DFT results

1. ScNi in #221, (221) surface, spin-restricted: DFT (r2SCAN) work function φ 3.37 eV
2. Ag3InGeO5 in #2: DFT (r2SCAN) atomic volume 13.6 Å^3/atom
3. Hf2Ta4W7 in R-3m: BEEF-vdW D_calc 16.66 g/cm^3, decomposition energy (negative if stable) 61 meV/atom, density of states at the Fermi energy 0.70 per eV per atom
4. Mg8VO9 in P-31m: DFT (r2SCAN) spin-spiral energy gain over the lowest collinear state 0.0 meV per magnetic atom, angular deviation δθ from collinearity for the nearest twisted spin pair in the magnetic spiral 0.00 deg, twist rate of the spin spiral 0 ° per nm
5. CsSrH3 in Pm-3m: SCAN formation enthalpy -0.48 eV per atom
6. ZrWO5 in C2/m: r2SCAN+rVV10 net magnetization 0.00 μB/atom
7. tetragonal NaTaO3 in P4/mbm: DFT (r2SCAN) formation enthalpy -2.90 eV per atom; vs measured: NaTaO3 (orthorhombic perovskite, Pnma): formation enthalpy -1378 kJ/mol (powder, 298 K, oxide melt solution calorimetry with thermochemical cycle)
8. LiNiCr4S8 in F-43m: DFT (r2SCAN) D_calc 3.63 g/cm^3, decomposition energy (negative if stable) 18 meV/atom, cohesive energy (E_coh) 4.13 eV per atom, density of states at the Fermi energy 0.00 per eV per atom